Computed values

PBEsol predicts that KZn2BO3Cl2 [#155] has an atomic volume of 20.3 A^3/atom.
PBE gives Li2AuCl3 [P-3m1] an atomic volume of 19.0 A^3/atom.
MACE-MPA-0+D3(BJ) (machine-learned potential) predicts that Sc3GaN4 [#166] (biaxial ε_∥ = -1.2%, (0001) plane) has an atomic volume of 10.5 A^3/atom.
PBE predicts that Ta2MoCd [#225] has an atomic volume of 18.0 A^3/atom.
PET-OMat-S (machine-learned potential) predicts that CsW3O9 [#191] has an atomic volume of 14.7 A^3/atom.
PET-OMat-S (machine-learned potential) gives FeCo9 [Amm2] (-2% uniaxial strain along [010]) an atomic volume of 10.6 A^3/atom.
PET-OMat-S (machine-learned potential) predicts that B20 RhSi [P213] has an atomic volume of 13.1 A^3/atom. As measured, RhSi (P21/c) has a volume of 13.04 Å³/atom (diffraction).
PET-MAD-S 1.6+D3(BJ) (machine-learned potential) predicts that clinopyroxene MgGeO3 (at 4.5 gigapascals) has an atomic volume of 10.4 A^3/atom. Experiment gives MgGeO3 (C2/c) at ambient pressure a volume of 10.88 Å³/atom (293 K, diffraction).
PBEsol predicts that LiFeBiNbO6 [#6] has an atomic volume of 13.7 A^3/atom.
MACE-MPA-0 (machine-learned potential) predicts that CaGa2Si2O8 [#165] has an atomic volume of 13.8 A^3/atom.
PBEsol gives CdMnTe2 [#160] (remark: not the ground state) an atomic volume of 32.3 A^3/atom.
PBE+D3(BJ) predicts that TaWSSe3 [#156] (-3% axial strain in the [11-20] direction) has an atomic volume of 19.5 A^3/atom.
SevenNet-l3i5 (machine-learned potential) gives Ca3HfZr2O9 [#65] an atomic volume of 14.2 A^3/atom.
LDA predicts that TaNbC [#164] (biaxial ε_∥ = +0.75%, (11-20) plane) has an atomic volume of 13.6 A^3/atom.
PBEsol predicts that W2GeSi3 [#38] (biaxial ε_∥ = -0.8%, (001) plane) has an atomic volume of 13.6 A^3/atom.
PBEsol gives HgS [#152] an atomic volume of 20.5 A^3/atom. Experimentally, HgS (P3121) has a volume of 23.55 Å³/atom (diffraction).
PBE predicts that wurtzite GaP [P63mc] has an atomic volume of 20.9 A^3/atom. As measured, GaP (F-43m) has a volume of 20.24 Å³/atom (diffraction).
MACE-MPA-0 (machine-learned potential) gives R-phase BiFeO3 (biaxial ε_∥ = +3%, (0001) plane) an atomic volume of 13.7 A^3/atom. Experiment gives unstrained BiFeO3 (R3c) a volume of 12.40 Å³/atom (10 K, diffraction).
Buckingham (force field) predicts that rutile TiO2 (biaxial ε_∥ = -1.5%, (110) plane) has an atomic volume of 9.9 A^3/atom. As measured, unstrained TiO2 (P42/mnm) has a volume of 10.41 Å³/atom (diffraction).
PBE gives CaHfAg2Sn4 [P4/mmm] an atomic volume of 23.4 A^3/atom.
PBE predicts that Sn2STe [P4/mmm] has an atomic volume of 29.2 A^3/atom.
PBE predicts that SrAl2NbO6 [#123] has an atomic volume of 10.1 A^3/atom.
MACE-MPA-0 (machine-learned potential) gives Ti3VO8 [#115] (+1.5% axial strain in the [001] direction) an atomic volume of 11.8 A^3/atom.
PBE+D3(BJ) predicts that NbReS2Se2 [#156] has an atomic volume of 19.0 A^3/atom.
SevenNet-0 (machine-learned potential) gives Li2NbSbO6 [R3] (R3 order with 77% unlike pairs) an atomic volume of 11.1 A^3/atom.
PBE gives MnRh2Cu2 [#123] an atomic volume of 13.2 A^3/atom.
PBE gives HfTiB2 [#11] (biaxial ε_∥ = -0.5%, (001) plane) an atomic volume of 11.9 A^3/atom.
LDA predicts that NiAs-type VS has an atomic volume of 12.5 A^3/atom. As measured, VS (P63/mmc) has a volume of 14.21 Å³/atom (diffraction).
MACE-MPA-0 (machine-learned potential) gives Ir2Pd2GeSi [#156] (biaxial ε_∥ = +1%, (10-10) plane) an atomic volume of 15.3 A^3/atom.
r2SCAN gives Hf4C3N [#221] an atomic volume of 12.2 A^3/atom.
PBEsol predicts that KNaSe [#62] has an atomic volume of 27.4 A^3/atom. In the lab, it shows a volume of 28.00 Å³/atom (diffraction).
BLYP gives C54 TiSi2 [Fddd] (-1% biaxial strain in the (001) plane) an atomic volume of 14.9 A^3/atom. Measurements on unstrained TiSi2 (Fddd) find a volume of 14.14 Å³/atom (diffraction).